* Ga4Te2SeS, ultrathin sheet, +1% uniaxial strain along the shortest lattice vector: HSE06@PBE calculated energy band gap 2.21 eV
* rhombohedral ScVC2 (space group R-3m): RPBE calculated energy band gap 0.00 eV
* tetragonal LuOI (space group P4/nmm): HSE06@PBE calculated energy band gap 4.19 eV
* orthorhombic InGaAlN3 (space group Cmc2_1), (010) biaxial strain, ε∥ = +1.5%, ε⊥ = 0: HSE06@PBE calculated energy band gap 2.43 eV
* HfSn2S6, ultrathin sheet: DFT-PBE calculated energy band gap 1.03 eV
* monoclinic ordered Ge0.5Si0.5O2 (space group P2_1), +2% (001) biaxial strain: rSCAN calculated energy band gap 4.97 eV
* InGaSeTe (space group P-3m1), +2% biaxial strain in the (0001) plane, other dimensions held: rVV10 calculated energy band gap 0.00 eV
* orthorhombic RbPbI2Br (space group Pmmm), 1.5 GPa, Pmmm initial configuration: HSE06@PBE calculated energy band gap 2.47 eV
* cubic K6CdCl8 (space group Fm-3m): WC calculated energy band gap 4.08 eV
* MgSnO3 (space group Pm-3m): PBE0@PBE calculated energy band gap 2.99 eV; vs lab value: MgSnO3 (phase not stated): optical gap = 3.38 eV (film, direct allowed, spray-deposited from 1:1 Mg:Sn solution, annealed at 500 C, Tauc plot)
* GaAl3B2N6 (space group P3m1): HSE06@PBE calculated energy band gap 3.65 eV
* tetragonal ordered Ba0.5Sr0.5F2 (space group P4/nmm), (001) biaxial strain, ε∥ = +1%, ε⊥ = 0: RPBE calculated energy band gap 7.09 eV
* Li2CdSiS4 (space group I-4), -2% uniaxial strain along [001]: HSE06@PBE calculated energy band gap 4.17 eV; vs lab value: unstrained Li2CdSiS4 (orthorhombic, Pmn21): band gap = 3.76 eV
* monoclinic HfZr2Nb2N5 (space group Cm), uniaxially strained by -1.5% along [010]: DFT-PBEsol calculated energy band gap 0.00 eV
* trigonal ordered In0.5Al0.5P (space group P3m1): GW (G0W0 from PBE) calculated energy band gap 1.95 eV; vs lab value: In0.5Al0.5P (zincblende random alloy, F-43m): smallest direct gap = 2.6 eV (film, low-temperature optical absorption)
* monoclinic La4Y2O9 (space group C2/m): HSE06@PBE calculated energy band gap 5.60 eV
* TaNb2N3 (space group P-6m2), +0.75% biaxial strain in the (0001) plane: LAK calculated energy band gap 0.00 eV
* orthorhombic Pb2TiNbO6 (space group Pmm2): DFT-r2SCAN calculated energy band gap 0.00 eV
* orthorhombic LaPd (space group Cmcm), cell parameters taken from LaAu: DFT-r2SCAN calculated energy band gap 0.00 eV
* monoclinic ZrO2 (space group P21/c): DFT-r2SCAN calculated energy band gap 4.13 eV; vs lab value: band gap = 5.5 eV
* monoclinic Y6ScInN8 (space group C2/m), uniaxially strained by +2.4% along [001]: PBEsol0 calculated energy band gap 1.99 eV
* Ag2PbO2 (space group C2/c), -1.5% biaxial strain in the (001) plane: GLLB-SC calculated energy band gap 2.86 eV
* hexagonal Mg10ZnPb (space group P-62m): DFT-PBEsol calculated energy band gap 0.00 eV
* ZrPtSi (space group F-43m), on the lattice of TiPtSi: PBE0 calculated energy band gap 2.89 eV
* cubic Mg3Sb2 (space group Pn-3m): DFT-HSE06 calculated energy band gap 0.87 eV; vs lab value: Mg3Sb2 (α, P-3m1): band gap = 0.82 eV (298 K)
* orthorhombic Hf2ZrSnO8 (space group Cmmm), external pressure of 1.5 GPa: HSE06@PBE calculated energy band gap 4.57 eV
* orthorhombic Ag2HfMoF12 (space group Cmmm): rev-vdW-DF2 (remark: doubtful: the gap is so narrow that the bands may be crossed or inverted) calculated energy band gap 0.07 eV
* CsMnCl3 (space group R-3m): DFT-PBEsol (remark: not the ground state) calculated energy band gap 1.03 eV
* monoclinic Hf2ZrTiSi4 (space group Pm), +4.5% (001) biaxial strain: DFT-PBEsol calculated energy band gap 0.00 eV
* tetragonal Pb2MnZnO4 (space group P4/mmm): vdW-DF-C09 (remark: not the ground state) calculated energy band gap 0.00 eV
* rhombohedral CsBiF6 (space group R-3), -0.5% (0001) biaxial strain: PBE+D3 calculated energy band gap 2.92 eV
* trigonal TiSnSi2O8 (space group P3), external pressure of 3 GPa: HSEsol calculated energy band gap 5.42 eV